{"compound": "tetragonal CaWO4", "method": "r2SCAN shifted to the HSE06 gap", "RI (long-wavelength limit)": 1.98, "ε∞": 3.91, "RI at 589 nm": 2.01, "long-wavelength birefringence": 0.043, "Δn(589 nm)": 0.046, "Abbe no.": 38, "expt.": "refractive index 1.92 (tetragonal, anisotropic), electronic permittivity 3.4 (in the basal plane), size of the birefringence 0.016 (scheelite, single crystal, at 589 nm)"}
{"compound": "Na3BrCl2", "space_group": "#164", "method": "r2SCAN shifted to the HSE06 gap", "direct absorption onset at α = 1 μm⁻¹ [eV]": 5.62, "calculated absorption threshold measured from the band-gap energy [eV]": 0.08, "direct absorption onset at α = 10 μm⁻¹ [eV]": 6.81, "α_dir(589 nm) [per μm]": 0.00, "photovoltaic efficiency limit of a 0.5 μm film from direct optical transitions [%]": 0.0}
{"compound": "CoTi(SO4)3", "space_group": "#9", "method": "r2SCAN+U", "Ti quadrupolar coupling constant CQ (absolute value) [MHz]": 4.49, "maximum titanium nuclear quadrupole resonance (NQR) frequency [MHz]": 0.954}
{"compound": "calcium palladium silicide (Ca5Pd2Si)", "space_group": "#140", "method": "r2SCAN", "logarithmic volume derivative of the magnetic moment": -1.54, "bulk modulus (K) [GPa]": 41.8}
{"compound": "Li(NH3)2Br", "space_group": "#15", "method": "r2SCAN with spin–orbit coupling", "spin-orbit-induced spin splitting in the valence band [meV]": 0.00, "k-linear spin-splitting coefficient of the valence band [eV Å]": 0.00, "conduction-band spin splitting [meV]": 0.00, "SOC-induced spin-splitting parameter α (conduction band) [eV Å]": 0.00}
{"compound": "magnesium manganese chromium oxide (Mg30MnCrO32)", "space_group": "#123", "method": "r2SCAN+U", "magnetic polarization J [T]": 0.17}
{"compound": "SrMn4Cm3O12", "space_group": "#6", "method": "r2SCAN+U", "M_tot [μB per formula unit]": 6, "magnetic polarization J [T]": 0.30, "DOS spin polarization at EF [%]": -100}
{"compound": "C28H26N4O6", "space_group": "P-1", "method": "r2SCAN+rVV10", "volume [A^3/atom]": 9.9}
{"compound": "Ca2N2F", "space_group": "#15", "method": "r2SCAN", "bare intraband plasma frequency ħω_p [eV]": 2.55, "minimum unscreened ħω_p over polarizations [eV]": 0.29, "first (lowest) plasmon energy [eV]": 2.23, "spectral width of the transmission window above the plasmon [eV]": 1.09, "fraction of incident sunlight absorbed by an opaque specimen [%]": 63, "T_lum (film thickness 10 nm) [%]": 85}
{"compound": "intermetallic ScAg2Zn6", "space_group": "#71", "method": "r2SCAN", "width of the hyperbolic region [eV]": 0.00, "mean ε2 over 800–2500 nm (interband only, no Drude term)": 52}
{"compound": "intermetallic Ta4Nb4Tc", "space_group": "#139", "method": "r2SCAN", "Im ε_inter at ħω = 3 eV": 21, "Im ε_inter at ħω = 5 eV": 18}
{"compound": "intermetallic Y3AgIn2", "space_group": "#123", "method": "r2SCAN", "average Y Bader charge [e]": 1.49, "average Ag Bader charge [e]": -1.57, "average In Bader charge [e]": -1.46}
{"compound": "Rb3Li2GaMo4O16", "space_group": "#122", "method": "r2SCAN", "Mo 4d electron count per atom (filled states)": 3.4, "molybdenum 4d band centre (filled states only, valence band top at zero) [eV]": -3.24, "O 2p electron count per atom (filled states)": 4.8, "oxygen 2p band centre (filled states only, valence band top at zero) [eV]": -1.62}
{"compound": "Na3MoO3N", "space_group": "#31", "method": "r2SCAN", "stiffness coefficient c44 [GPa]": 16.8, "stiffness coefficient c55 [GPa]": 23.5, "stiffness coefficient c66 [GPa]": 17.6}
{"compound": "intermetallic Sc9InAl2", "space_group": "#123", "method": "r2SCAN", "average In Bader charge [e]": -2.40, "average Al Bader charge [e]": -2.39}
{"compound": "CaZnOS", "space_group": "#62", "method": "HSE06", "calculated VBM–CBM gap [eV]": 3.94, "expt.": "CaZnOS (P63mc): band gap 3.7 eV (experimental value quoted from Sambrook et al. 2007)"}